DFT results

| Compound | Space group | Functional | Volume per atom [Å3/atom] | observed |
|---|---|---|---|---|
| Ni3Al4 | C2/m | GGA-PBEsol | 14 | - |
| K2H6SnO6 | R-3, no. 148 | GGA-PBE | 11 | volume = 10.55 Å³/atom (diffraction) |
| ordered AgBr0.5Cl0.5 | P4/mmm, no. 123 | PET-OMAD-S+D3(BJ) (machine-learned potential) | 21 | - |
| Sr4Hf4Pb4BiAs | P1, no. 1 | AM05 | 28 | - |
| Pb3Sn3S3Te2Se | Cm, no. 8 | r2SCAN+rVV10 | 28 | - |
| InAlO3 | C2/m, no. 12 | GGA-PBE | 12 | - |
| Ga2LuAlO6 | R3, no. 146 | GGA-PBEsol | 10 | - |
| Pd3Pt2NiSi3 | Pm | MACE-MPA-0 (machine-learned potential) | 14 | - |
| SrBi2O6 | P-31m, no. 162 | GGA-PBEsol | 16 | volume = 15.77 Å³/atom (diffraction) |
| ScGaO3 | R3c, no. 161 | MACE-MPA-0 (machine-learned potential) | 11 | - |
| Li2TaVO6 | R3, no. 146 | LDA | 10 | - |
| SnGeSi5C5 | Cm, no. 8 | GFN1-xTB (tight binding) | 17 | - |
| NbAsP | C2/m, no. 12 | GGA-PBE | 17 | - |
| Ga2C3N6 | R-3c, no. 167 | GGA-PBEsol | 11 | - |
| ordered Al0.5Ga0.5P | P-4m2, no. 115 | GGA-PBEsol | 20 | - |
| AlN | Fm-3m, no. 225 | PBE+D3(BJ) | 8 | AlN (P63mc): volume = 10.43 Å³/atom (diffraction) |
| L12 Fe3Ge | - | GGA-PBEsol | 12 | Fe3Ge (P63/mmc): volume = 12.21 Å³/atom (diffraction) |
| potarite (PdHg) | P4/mmm, no. 123 | PET-OMAD-S (machine-learned potential) | 17 | volume = 16.91 Å³/atom (diffraction) |
| SrHg | R-3m, no. 166 | GGA-PBEsol | 30 | SrHg (Pm-3m): volume = 30.93 Å³/atom (diffraction) |
| HfZr2TiN2 | Amm2, no. 38 | GGA-PBE | 15 | - |
| MoSTe | R3m, no. 160 | LDA | 20 | - |
| HfO2 | P42/nmc | SevenNet-l3i5 (machine-learned potential) | 11 | HfO2 (P21/c): volume = 11.53 Å³/atom (diffraction) |
| Pd4ZrSi | P-6 | GGA-PBE | 16 | - |
| ScAlB2N4 | Pm, no. 6 | PET-MAD-S 1.6+D3(BJ) (machine-learned potential) | 8 | - |
| SrCdSbF | P4/nmm, no. 129 | GGA-PBEsol | 23 | - |
| CaLa | P4/mmm | GGA-PBE | 39 | - |
| monoclinic AlNbO4 | C2/m | PET-OMAD-S (machine-learned potential) | 12 | - |
| Mg2Cd2CaZnO6 | Cm, no. 8 | r²SCAN | 14 | - |
| ordered Sn0.5Ge0.5 | P6_3mc, no. 186 | rev-vdW-DF2 | 30 | - |
| GeSi5 | Imm2, no. 44 | PET-MAD-S 1.6 (machine-learned potential) | 21 | - |
| AlGaO3 | R3c, no. 161 | SevenNet-l3i5+D3(BJ) (machine-learned potential) | 9 | - |
| HfZrN2 | I41/amd | GGA-PBEsol | 12 | - |